DFT results

Task: estimate the PBEsol result for a neutral vacancy on the Hf sublattice in HfZr5N6 [P-6m2, no. 187] (48-atom cell).
Answer: density of states within about 0.4 eV of the Fermi level 0.265 states/eV per atom

Q: What does BEEF-vdW give for Hf3TiZn [Cmcm]?
A: The density of states within about 0.4 eV of the Fermi level is 1.141 states/eV per atom.

Task: estimate the PBEsol result for the (110) facet of Ti4Ru5Sn [P4/mmm, no. 123] (8.7 Å film).
Answer: work function 4.57 eV

Task: estimate the MS0 result for vanadium replacing Mo (6-fold site) in WMo9Ge6 [C2, no. 5] (1 in 18) (remark: doubtful: it includes the strain energy of another functional's geometry).
Answer: substitution energy -0.86 eV

Task: estimate the HSE06 result for Ga3As2Sb [P-4m2, no. 115].
Answer: calculated widest gap near the Fermi level 0.792 eV and calculated gap between filled and empty levels 0.792 eV

Task: estimate the r²SCAN result for the (100) facet of PdAgO2 [C2/m, no. 12] (17.2 Å film).
Answer: calculated smallest direct gap 0.612 eV

Task: estimate the HSE06 result for the (100) facet of Zr5TiC6 [C2/m, no. 12] (6.9 Å film).
Answer: calculated band gap 0.00 eV

Task: estimate the HSE03 result for Te replacing Bi in CaCuBi [P6_3mc, no. 186] (1 in 8).
Answer: density of states within about 0.4 eV of the Fermi level 0.230 states/eV per atom

Task: estimate the HSE06 result for the (001) facet of In2Cu2Sn [C2/c, no. 15] (8.6 Å film).
Answer: density of states within about 0.2 eV of the Fermi level 0.351 states/eV per atom

Q: What does r²SCAN give for a neutral B interstitial defect in ScZrCu10 [Pmmm, no. 47] (24-atom cell)?
A: The density of states within about 0.4 eV of the Fermi level is 0.523 states/eV per atom.

Q: What does r²SCAN give for the (110) facet of Sc3RhCo2 [P4/mmm, no. 123] (8.8 Å film)?
A: The net magnetic moment is 0.19 μB/atom.

Q: What does r2SCAN+SOC give for neutral Rh on the Ir site in Ir2RhGa4 [I4/mmm, no. 139] (28-atom cell, from the pure elements) (remark: doubtful: it includes the strain energy of another functional's geometry)?
A: The formation energy is -0.60 eV.

Task: estimate the HSE06 result for the (100) surface of LaIrPdGa2 [P4/nmm] (8.5 Å film).
Answer: density of states within about 0.2 eV of the Fermi level 0.459 states/eV per atom

Q: What does WC give for Mg2SnO4 [Cmc21] (remark: doubtful: it includes the strain energy of another functional's geometry)?
A: The formation energy is -2.29 eV/atom.

Q: What does r2SCAN+SOC give for Zn replacing Ge in Ni2Ge [P6_3/mmc, no. 194] (1 in 12)?
A: The substitution energy is 0.07 eV.

Q: What does PBEsol+DMFT give for a sheet of CrSeBr [Pmmn] (1 layer)?
A: The largest lasting moment of a d shell in the paramagnet is 3.286 μB and the largest instantaneous moment of a d shell is 3.477 μB.

Q: What does HSE06 give for the (110) facet of Nb3W2Mo [P4mm, no. 99] (9.0 Å film)?
A: The work function is 4.59 eV.

Q: What does r²SCAN give for the (110) facet of Pd8Zn3P2 [Cmmm, no. 65] (13.0 Å film)?
A: The density of states within about 0.2 eV of the Fermi level is 0.286 states/eV per atom.

Q: What does r²SCAN give for a neutral vacancy on the Ru sublattice in Hf2RuZn [P4/mmm, no. 123] (32-atom cell, from the pure elements)?
A: The formation energy is 2.35 eV.

Task: estimate the HSE06 result for Pt5NiCu4 [P4/mmm, no. 123].
Answer: density of states within about 0.2 eV of the Fermi level 0.411 states/eV per atom, spin polarisation near the Fermi level -10.17 % and largest spin moment on one atom 1.318 μB

In experiments on bulk GeI2 (P-3m1), the band gap is 2.59 eV (optical measurement).
Task: estimate the LDA result for a freestanding sheet of GeI2 [R-3m, no. 166] (1 layer).
Answer: calculated smallest direct gap 2.445 eV

Task: estimate the LAK result for a neutral vacancy on the O sublattice (site 8 of 8) in BiTeO4 [Cc, no. 9] (24-atom cell, from the pure elements) (remark: doubtful: it includes the strain energy of another functional's geometry).
Answer: formation energy 2.22 eV

Q: What does HSE06 give for the (110) facet of NbIr8 [I4/mmm, no. 139] (5.8 Å film)?
A: The work function is 5.00 eV.

Task: estimate the SevenNet-l3i5 (machine-learned potential) result for MgLu2TiO6 [P2_1/c, no. 14].
Answer: volume 11.1 Å³/atom

Q: What does r²SCAN give for the (11-20) facet of HfAuIn [P-6m2, no. 187] (7.0 Å film)?
A: The density of states within about 0.2 eV of the Fermi level is 0.772 states/eV per atom.

Task: estimate the r²SCAN result for a neutral Pb-on-P antisite in PbGeP2O8 [C2/c] (48-atom cell).
Answer: net spin moment of the cell 1 μB and largest spin moment on one atom 0.405 μB

As measured, LaTe (Fm-3m) has a bulk modulus of 60.6 GPa.
Q: What does rev-vdW-DF2 give for NaCl-type LaTe?
A: The bulk modulus is 59 GPa.

Q: What does LDA give for the (010) facet of wurtzite-derived ZnTiN2 (6.5 Å film) (remark: doubtful: it includes the strain energy of another functional's geometry)?
A: The surface energy is 1.89 J/m2.

Task: estimate the r²SCAN result for the (100) facet of BaVNiP2 [I-4m2, no. 119] (3.9 Å film).
Answer: largest spin moment on one atom 1.238 μB

Q: What does vdW-DF-cx give for vanadium replacing Si in CdI2-type SiS2 [P-3m1, no. 164] (1 in 9) (remark: doubtful: it includes the strain energy of another functional's geometry)?
A: The substitution energy is -0.25 eV.

Task: estimate the PBE0 result for NaAuPbTe2 [P-1, no. 2].
Answer: calculated widest gap near the Fermi level 2.102 eV and calculated gap between filled and empty levels 2.102 eV

Q: What does HSE06 give for BaSrPdAg [F-43m, no. 216] (remark: doubtful: it includes the strain energy of another functional's geometry)?
A: The formation energy is -0.40 eV/atom.